Calculated properties

Task: estimate the r²SCAN result for AgYSe2 (C2/m, No. 12) ((010) in-plane biaxial strain of +0.5%) (remark: without LO-TO splitting).
Answer: highest optical phonon frequency at Γ 202 cm-1

Q: What does rigid-ion Morse (force field) give for K2NiF4-type Ca2SiO4 ((100) in-plane biaxial strain of +2%) (remark: without LO-TO splitting)?
A: The highest optical phonon frequency at Γ is 834 cm-1.

Q: What does GGA-PBEsol give for ordered Mg2Sn0.5Ge0.5O4 (P3m1, No. 156) (remark: without LO-TO splitting)?
A: The highest optical phonon frequency at Γ is 755 cm-1.

Task: estimate the r²SCAN result for PdAuAgIn (I-4m2) (-1.2% biaxial strain in the (100) plane) (remark: without LO-TO splitting).
Answer: highest optical phonon frequency at Γ 164 cm-1

Q: What does r²SCAN give for Sn2ZnCoO6 (R3, No. 146) (remark: without LO-TO splitting)?
A: The highest optical phonon frequency at Γ is 625 cm-1.

Q: What does r²SCAN give for WAs2 (C2/m) (+2.4% biaxial strain in the (010) plane, other dimensions held) (remark: without LO-TO splitting)?
A: The highest optical phonon frequency at Γ is 257 cm-1.

Q: What does HSE give for Ag4Rh (I4/m, No. 87) (ε_[001] = +1.2%, uniaxial) (remark: without LO-TO splitting)?
A: The highest optical phonon frequency at Γ is 167 cm-1.

Q: What does r2SCAN+D4 give for CuLa2LiO2S2 (P-4m2, No. 115) (remark: without LO-TO splitting)?
A: The highest optical phonon frequency at Γ is 490 cm-1.

Task: estimate the PET-OMat-S (machine-learned potential) result for Li2Ga2Se3Te (C2) (remark: without LO-TO splitting).
Answer: highest optical phonon frequency at Γ 329 cm-1

Q: What does GGA-PBEsol give for CoK2F2Br2 (C2/m, No. 12) ((001) in-plane biaxial strain of +2%, no out-of-plane cell relaxation) (remark: without LO-TO splitting)?
A: The highest optical phonon frequency at Γ is 446 cm-1.

Q: What does DFT-LDA give for Cu3P (Pm-3m, No. 221) (remark: without LO-TO splitting)?
A: The highest optical phonon frequency at Γ is 473 cm-1.

Experimentally, unstrained Ga2O3 (beta, monoclinic, C2/m) has a highest zone-centre phonon of 767.3 cm⁻¹ (293 K, polarized micro-Raman).
Q: What does GGA-PBEsol give for beta-Ga2O3 (C2/m) (+1.2% biaxial strain in the (100) plane) (remark: without LO-TO splitting)?
A: The highest optical phonon frequency at Γ is 722 cm-1.

Task: estimate the r²SCAN result for Al2CuAgSe4 (I-4, No. 82) (at 4 GPa) (remark: without LO-TO splitting).
Answer: highest optical phonon frequency at Γ 393 cm-1

Q: What does HSE give for BeAg2TiS4 (I-42m) (remark: without LO-TO splitting)?
A: The highest optical phonon frequency at Γ is 486 cm-1.

Q: What does GGA-PBEsol give for CuPtLa2P2 (P-6m2, No. 187) (remark: without LO-TO splitting)?
A: The highest optical phonon frequency at Γ is 320 cm-1.

Q: What does GGA-PBEsol give for zinc-blende BeS (F-43m, No. 216) (remark: without LO-TO splitting)?
A: The highest optical phonon frequency at Γ is 579 cm-1.